Computed values

Task: estimate the r²SCAN result for wolframite-type magnesium tungsten oxide(010) (P2/c) (11.5 Å thick).
Answer: ionization energy 7.31 eV

Q: What does HSE06 give for silicon at the boron position (Si_B) in a sheet of BP (boron monophosphide) (on 1 of 16 sublattice sites)?
A: The ionization energy is 5.36 eV.

Q: What does optB86b-vdW give for Cd4ZnS3Se2(100) (Imm2) (4.1 Å thick)?
A: The ionization energy is 6.02 eV.

Task: estimate the r²SCAN result for diamond cubic elemental silicon(111) (Fd-3m) (film thickness: 12.6 Å, termination: H).
Answer: ionization energy 4.91 eV

Task: estimate the WC result for the (100) surface of SnSi2 (I41/amd) (6.1 Å film, hydrogen-capped).
Answer: ionization energy 4.49 eV

Task: estimate the r²SCAN result for B4 magnesia(11-20) (6.6 Å thick).
Answer: ionization energy 5.87 eV
When MgO (Fm-3m) is measured, the ionisation energy is 9.1 eV (UPS).

Task: estimate the LDA result for a sheet of β-GaS (P63/mmc) (1 layer).
Answer: ionization energy 6.49 eV
Experimentally, GaS (P63/mmc) has an ionisation energy of 6.5 eV (ultraviolet photoemission in ultrahigh vacuum).

Q: What does WC give for the (001) surface of rock-salt CaTe (Fm-3m) (15.7 Å film)?
A: The ionization energy is 4.51 eV.

Task: estimate the PBE+D3(BJ) result for a 2D sheet of Janus SnSSe (P3m1) (1L) (remark: doubtful).
Answer: ionization energy 5.97 eV

Task: estimate the PBE+D3(BJ) result for Cd2AsBr(11-20) (P3m1) (8.3 Å thick).
Answer: ionization energy 4.85 eV

Q: What does LAK give for a (010)-oriented surface of Nb2O5 (niobia) (Pmmn) (19.3 Å thick)?
A: The ionization energy is 6.07 eV.
Measurements on Nb2O5 (phase not stated) find an ionisation energy of 7.79 eV.

Task: estimate the GGA-PBE result for wurtzite SiGe(11-20) (P63mc) (film thickness: 5.9 Å, termination: H).
Answer: ionization energy 5.11 eV

Q: What does LDA give for a sheet of MoSeTe (R3m) (3 layers) (remark: doubtful)?
A: The ionization energy is 5.62 eV.

Task: estimate the r²SCAN+D3(BJ) result for a 2D sheet of alpha-bismuth triselenide (1L).
Answer: ionization energy 6.20 eV

Q: What does HSE06 give for the (010) surface of In3GaP4 (Cm) (10.2 Å film)?
A: The ionization energy is 5.64 eV.

Task: estimate the GGA-PBEsol result for Sn2GeSeTe2(11-20) (P3m1) (8.7 Å thick).
Answer: ionization energy 4.64 eV